Computed values

formula	symmetry	system	lab value	functional	result
delafossite AgScO2	R-3m	-	-	G0W0 from r²SCAN, before the exciton	calculated E$_g$ (G0W0, no excitonic correction) 3.74 eV
Ni2Ge3O8	R-3m	-	-	r²SCAN+U	calculated min. direct gap 3.78 eV; calculated fundamental gap including spin–orbit effects 3.46 eV
monoclinic Ca$_3$YPd$_4$	Pm	-	-	r2SCAN	bulk modulus 61 GPa
1:2 ordered perovskite Ba$_3$MgTa$_2$O$_9$	-	temperature: 300	-	HSE06	HSE06 κ$_{ph}$(300 K) along the crystallographic c axis from the Peierls–Boltzmann equation 5.02 W/m-K
Dy3Sc2S7	C2/m	(101) surface	-	r2SCAN	work function 4.2 eV
2H-MoS$_2$	P6$_3$/mmc	-	-	PBEsol, with HSE06's band energies	electron mobility weighted by the density-of-states effective mass to the power 3/2 720 cm²/(V s); μ(m*$_{DOS}$/m$_0$)^(3/2) for holes 190 cm²/(V s); μ$_h$ ⊥ c (tetragonal, trigonal or hexagonal) 360 cm²/(V s); c-axis electron mobility (tetragonal, trigonal or hexagonal) 1 cm²/(V s); ambipolar mobility μ$_a$ 240 cm²/(V s)
tetragonal perovskite PbTiO$_3$	-	-	density 7.72 g/cm³ (ceramic)	r²SCANh	calculated min. direct gap 4.00 eV; D$_{calc}$ 7.64 g/cc; decomposition energy ΔE$_d$ (compound minus competing phases) -22 meV/atom
(001) orthorhombic Zn$_2$PtO$_4$ surface	Imma	-	-	r²SCAN+rVV10	E$_{surf}$ 1.6 J/m2
(101) orthorhombic Na$_2$CdS$_2$ surface	Ibam	-	-	r²SCAN+rVV10	E$_{surf}$ 0.5 J/m2
monoclinic MnAuSe$_4$	P2/m	-	-	r2SCAN	bulk modulus 36 GPa
tetragonal SrNb$_2$Sb$_2$O$_9$	I4/mmm	-	-	a calculation of effective masses (r²SCAN on HSE06's structure, without spin-orbit coupling)	energy separation to the next band at the valence band maximum 0.05 eV
(210) tetragonal Zr$_5$VSb$_2$ surface	I4/mcm	-	-	r2SCAN	E$_{surf}$ 1.5 J/m2
trigonal MgBe$_2$As$_2$	P-3m1	-	-	HSE06	calculated min. direct gap 3.19 eV; D$_{calc}$ 4.04 g/cc; decomposition energy ΔE$_d$ (compound minus competing phases) -50 meV/atom
BaCdGa4O8	Imm2	-	-	TASK	calculated TASK lowest direct band gap minus fundamental band gap 0.04 eV
trigonal Mg$_3$BiSb	P3m1	-	-	r²SCAN+rVV10	formation enthalpy -0.4 eV atom⁻¹
orthorhombic Ca$_2$MoO$_4$	Pbca	-	-	HSE06	high-frequency relative permittivity 4.54; frequency of the lowest Γ-point optical mode 84 cm⁻¹; maximum phonon frequency ω$_{max}$ at Γ (with NAC) 746 cm⁻¹
Pd2InAl	P4/mmm	-	-	PBEsol	bulk modulus 149 GPa
rhombohedral CdAlBiTe	R3m	-	-	HSE06	calculated electronic band gap 0.7 eV
tetragonal Cd$_2$GeSe$_4$	I-42m	-	-	HSE06	total magnetic moment per atom 0.0 μ_B/atom
tetragonal BaLa$_2$ZnO$_5$	I4/mcm	-	-	r²SCAN with independent particles and HSE06's gap	Abbe's number 37.4; polarization-dependent absorption edge shift 0.15 eV; high-frequency dielectric constant ε$_∞$ in the independent-particle approximation 4.14; theoretical maximum solar cell efficiency for a film 500 nm thick 0.0 %; absorption coefficient at 589 nm 0.00 per μm
tetragonal Ag$_3$SiS$_4$	I-42m	-	-	isotropic Eliashberg theory in r²SCAN	superconducting transition temperature from isotropic Eliashberg theory 3.1 K
α′H-Ca$_2$SiO$_4$	-	-	-	r²SCAN0	total magnetic moment per atom 0.0 μ_B/atom
tetragonal Sc$_4$TiN$_5$	I4/m	-	-	r2SCAN	minimum plasma energy over polarizations 3.91 eV; median-to-maximum ratio of the plasma frequencies along the three principal axes 0.92; planar-surface α$_s$ 61 %; daylight transmittance at a film thickness of 200 nm 11 %; quasi-static Q$_{LSPR}$ (−ε$_1$/ε$_2$) at 555 nm 0.00; power reflection coefficient at 555 nm 24 %
ErNi3Al9	R32	-	volume 16.05 Å³/atom (diffraction)	r2SCAN	volume 16 A^3/atom